First-principles data

GaAl3O6 (R3) (uniaxial strain ε = -1% along [0001]) was studied in WC (remark: doubtful: it includes the strain energy of another functional's geometry), where its E(ε) − E(0) equals -0.091 meV atom⁻¹.
rutile SnO2 ([100] axis strained by +1.5%, remaining dimensions unchanged) was studied in DFT-HSE06, where its calculated Eg (direct) equals 2.681 eV. In experiments on unstrained SnO2 (P42/mnm), the band gap is 3.6 eV (300 K, optical).
InCu3O2 (R-3m) (at 5 GPa) was studied in DFT-PBEsol, where its density of electronic states g(E) within roughly 0.2 eV on either side of the Fermi level equals 0.113 states/eV per atom.
Within PET-OMat-S (machine-learned potential), Co4Ge7Si (C2) (+1.5% uniaxial strain along [100]) is found to have a volume of 14.5 Å3/atom.
Within DFT-PBEsol, Cu3Au-type Cu3Pd is found to have a volume of 12.2 Å3/atom. Measurements on it find a volume of 12.56 Å³/atom (diffraction).
HfSSe (P3m1) (sheared by +3.6% between the [11-20] and [1-100] axes) was studied in PBE+D3(BJ), where its E(ε) − E(0) equals 4.995 meV atom⁻¹ and its σ_shear equals 1.922 GPa.
Within DFT-PBEsol, open-framework Si (Si24) (uniaxial strain ε = -3.6% along [010]) (remark: doubtful: the gap is so narrow that the bands may be inverted) is found to have a directional harmonic mean hole mass ⟨1/mh*⟩⁻¹ of 0.283 m_0. Measurements on unstrained Si (phase not stated) find a hole mass of 0.16 m_e (lowest hole mass).
Within DFT (LDA), CdCuO2 (P-4m2) is found to have an elastic modulus C13 of 90.80 GPa, an elastic modulus C33 of 137.5 GPa, an elastic modulus C44 of 19.36 GPa, a νH of 0.391, an aggregate compressional wave velocity VP of 5.104 km s⁻¹ and a shear sound speed (polycrystalline) of 2.158 km s⁻¹.
SnSiGe2 (P3m1) (uniaxial strain ε = +1.5% along [11-20]) was studied in GFN1-xTB (tight binding), where its E(ε) − E(0) equals 1.042 meV atom⁻¹ and its uniaxial stress σ (positive in tension) equals 0.842 GPa.
HfTiMo2Si8 (Pm) (under biaxial strain of +0.8% in the (100) plane) was studied in DFT-PBEsol, where its calculated band gap equals 0.00 eV.
A free-standing 2D crystal of BN was studied in rev-vdW-DF2, where its E_vac − E_CBM equals 1.68 eV.
Within MACE-MPA-0+D3(BJ) (machine-learned potential), PbSnI6 (R3) (uniaxial strain ε = -0.8% along [11-20]) is found to have a volume of 41.4 Å3/atom.
Cd2STe (P3m1) was studied in PBE+D3, where its bulk modulus equals 46 GPa.
Within PET-OMAD-S (machine-learned potential), TiMoRu2 (P4/mmm) (remark: without LO-TO splitting) is found to have a highest-frequency Γ mode without LO–TO splitting of 301 1/cm.
Sr2CuO2I2 (I4/mmm) was studied in DFT-PBEsol (remark: doubtful), where its density of electronic states g(E) within roughly 0.2 eV on either side of the Fermi level equals 0.153 states/eV per atom.
BaCaTi2O6 (I-42m) was studied in rigid-ion Morse (force field) (remark: doubtful), where its modulus of rigidity (Hill average) equals 95.37 GPa, its polycrystalline Young's modulus (Hill) equals 240.7 GPa, its νH equals 0.262, its aggregate compressional wave velocity VP equals 7.656 km s⁻¹, its shear sound speed (polycrystalline) equals 4.349 km s⁻¹ and its Debye temperature ΘD from the average sound velocity equals 626.0 K.
YScInN3 (C2/m) (C2/m chemical order, 71% hetero-pairs) was studied in DFT-r2SCAN, where its formation enthalpy equals -1.34 eV per atom.
Within MACE-MPA-0 (machine-learned potential), MnP-type NiSi (Pnma) (+0.8% biaxial strain in the (001) plane) is found to have a volume of 12.2 Å3/atom. In experiments on unstrained NiSi (Pnma), the volume is 12.09 Å³/atom (diffraction).
Within AM05, SiGe5P8 (Pm) (under 3 GPa) is found to have a volume of 21.1 Å3/atom.
Within PBE+U, BaMnSb2 (I4/mmm) (under 1 GPa) is found to have a magnetic moment per atom of 0.00 μB per atom.
MnFe5 (P-3m1) (-1.5% biaxial strain in the (0001) plane) was studied in MACE-MPA-0 (machine-learned potential), where its volume equals 11.3 Å3/atom.
Within PET-OMAD-S (machine-learned potential), TaNb2WP4 (R3m) is found to have a bulk modulus of 177 GPa.
HfTa3C4 (C2/m) was studied in DFT-r2SCAN, where its a equals 10.57 Å, its unit cell dimension b equals 3.184 Å, its c equals 5.513 Å, its density equals 13.99 g/cm³, its mean nearest-neighbor separation equals 2.237 Å and its β angle of the conventional unit cell equals 100.0 °.
Within DFT-PBEsol, MgO (P63/mmc) is found to have a lowest optical-branch frequency at the BZ center (negative for an imaginary mode) of -35.51 1/cm, a relative permittivity εr (electronic contribution, averaged over directions) of 2.668, a long-wavelength index of refraction (isotropic average) of 1.633 and an optical anisotropy Δn (ne − no) of 0.043. In experiments on MgO (Fm-3m), the refractive index is 1.7 (at 2200 nm, 298 K). In experiments on MgO (phase not stated), the electronic permittivity is 2.95 (square of refractive index, labelled sodium D line).
HfTaSi (Pnma) (fixed HfMoSi cell) was studied in DFT-PBEsol, where its calculated band gap equals 0.00 eV.
Fe3Pt2Co3 (P-4m2) was studied in DFT (LDA), where its magnetic moment per atom equals 1.66 μB per atom.
tetragonal Mo2B (I4/mcm) (under biaxial strain of -2% in the (001) plane) was studied in DFT-r2SCAN, where its volume equals 11.9 Å3/atom. In the lab, unstrained Mo2B (I4/mcm) shows a volume of 12.15 Å³/atom (diffraction).
WTeMo2O12 (P4) (under biaxial strain of -1.5% in the (100) plane) was studied in DFT-PBEsol (remark: doubtful), where its directional harmonic mean hole mass ⟨1/mh*⟩⁻¹ equals 1.768 m_0.
Within MEAM (force field), L10 NiFe (under biaxial strain of +1% in the (110) plane) is found to have a volume of 11.6 Å3/atom. Experimentally, unstrained NiFe (P4/mmm) has a volume of 11.49 Å³/atom (diffraction).
Within AM05, TaSbSe5 (I4mm) (under 20 GPa) is found to have a density of electronic states g(E) within roughly 0.2 eV on either side of the Fermi level of 0.555 states/eV per atom.
Within bond-order (force field), zinc-blende GaAs (F-43m) is found to have a modulus of rigidity (Hill average) of 40.84 GPa, a polycrystalline Young's modulus (Hill) of 103.8 GPa and an energy difference ΔE with respect to the wurtzite phase of 0.00 meV atom⁻¹. In experiments on it, the shear modulus is 46.6 GPa and the Young's modulus is 116 GPa.
W3ZrGeSi7 (I4mm) (fixed W3MoGeSi7 cell) was studied in DFT-r2SCAN, where its density of electronic states g(E) within roughly 0.4 eV on either side of the Fermi level equals 0.238 states/eV per atom.